DFT-r2SCAN gives AgPdF4 (C2/m) a cell volume per atom of 14.8 Å³ per atom.
DFT-r2SCAN predicts that ζ-Mn2N (Pbcn) has a cell volume per atom of 11.1 Å³ per atom.
DFT-r2SCAN predicts that beta-Li$_{3}$O$_{4}$P has a cell volume per atom of 9.6 Å³ per atom. As measured, Li3O4P (Pmn21) has a volume of 9.72 Å³/atom (diffraction).
DFT-r2SCAN gives orthorhombic LiZnAsO$_{4}$·H$_{2}$O (Pna2$_{1}$) a cell volume per atom of 11.6 Å³ per atom. Experimentally, it has a volume of 11.63 Å³/atom (293 K, diffraction).
DFT-r2SCAN predicts that cubic F$_{6}$InTl$_{3}$ (Fm-3m) has a cell volume per atom of 20.1 Å³ per atom.
r2SCAN+rVV10 gives monoclinic Ag$_{2}$HgSeSiTe$_{3}$ (Cm) a cell volume per atom of 29.3 Å³ per atom.
r2SCAN+rVV10 gives P2TeO6F2 (P-3) a cell volume per atom of 14.1 Å³ per atom.
DFT-r2SCAN predicts that orthorhombic AlS$_{5}$ScSr$_{2}$ (Cmc2$_{1}$) has a cell volume per atom of 22.9 Å³ per atom.